First-principles data

tetragonal zinc phosphide, -0.8% [100] uniaxial strain by GGA-PBE → volume 19 Å³ per atom; vs observed: unstrained Zn3P2 (P42/nmc): volume 18.59 Å³/atom (diffraction)
VSn2S6, sheet, +2% biaxial strain in its plane by GGA-PBEsol (remark: doubtful) → density of states within about 0.2 eV of the Fermi level 0.432 states/eV per atom, energy relative to the unstrained cell 7.802 meV/atom, mean in-plane stress, positive in tension 1.649 N/m
ordered InGa0.5Al0.5O3 (#187), (11-20) plane strained biaxially by -2% by DFT-LDA → volume 11 Å³ per atom
ordered Sn0.5Si0.5O2 (#166), external pressure of 4 GPa by r2SCAN meta-GGA → calculated band gap 3.9 eV
cassiterite (tin dioxide), +1.5% [001] uniaxial strain by rigid-ion Morse (force field) (remark: without LO-TO splitting) → highest zone-center phonon 854 cm⁻¹; vs observed: unstrained SnO2 (rutile, P42/mnm): highest zone-centre phonon 782 cm⁻¹ (single crystal, B2g, Raman active)
CdZn3O4 (P3m1), +3% uniaxial strain along [0001] by HSE06@PBE → calculated smallest direct gap 1.645 eV; vs observed: CdZn3O4 (alloy, P63mc): band gap 2.46 eV (film, near-band-edge luminescence)
L10 PdZn, +2% strain along the [100] axis, no transverse cell relaxation by GGA-PBEsol → mean distance to the nearest neighbour 2.643 Å, shortest distance from Pd to its first shell of neighbours 2.643 Å, longest distance from Pd to its first shell of neighbours 2.923 Å
TaNb5N6 (#8) by PET-MAD-S 1.6 (machine-learned potential) → bulk modulus 291 GPa
ZrCr3N4 (#166) by SevenNet-l3i5 (machine-learned potential) → volume 10 Å³ per atom
LuSe (F-43m) by DFT-LDA → density of states at the Fermi level 0.513 states/eV per atom, mean Fermi velocity 6.006 10⁵ m/s, energy relative to the rocksalt structure 512.0 meV/atom
AgAl3 (#187) by GGA-PBEsol → calculated band gap 0.0 eV
tin (#221), external pressure of 0.5 GPa by RPBE → calculated band gap 0.0 eV; vs observed: Sn (α, Fd-3m) at ambient pressure: band gap 0.0 eV (0 K)
rutile (titanium dioxide) by HSEsol → calculated band gap 3.4 eV; vs observed: band gap 3.0 eV (rutile, direct)
GaAl6BAs8 (#111) by GGA-PBE → formation energy -0.3 eV per atom
MgZn3O4 (P3m1), -1.2% biaxial strain in the (0001) plane by GGA-PBEsol → strain normal to the (0001) plane 1.247 %
hexagonal Mg2Ni (P6222), +1% biaxial strain in the (11-20) plane, other dimensions held by GGA-PBEsol → density of states within about 0.4 eV of the Fermi level 0.506 states/eV per atom, energy relative to the unstrained cell 1.672 meV/atom, mean in-plane stress, positive in tension 1.632 GPa
LiMgIn2 (#216) by revPBE → formation energy -0.1 eV per atom
MgCdZnO3 (#8), [010]–[001] shear strain: +4.5% by GGA-PBEsol (remark: without LO-TO splitting) → highest zone-center phonon 531 cm⁻¹
Ba2SnTiO6 (#123), (110) plane strained biaxially by +1% by GGA-PBE → electron effective mass 0.28 electron masses
In2Ga4P5As (#8), -1.2% [100] uniaxial strain by GGA-PBEsol → electron effective mass 0.10 electron masses
wurtzite ZnSe (P63mc) by LAK → volume 24 Å³ per atom; vs observed: volume 22.39 Å³/atom (diffraction)
Te3MoO12 (#148), (0001) plane strained biaxially by -0.5% by GGA-PBE → strain normal to the (0001) plane 0.363 %
HfZrO4 (P-4m2), +1.6% biaxial strain in the (001) plane by mBJ → calculated smallest direct gap 5.256 eV
CuAgB2H8 (#156) by GGA-PBEsol (remark: doubtful) → hole mass (harmonic mean over directions) 0.834 m_e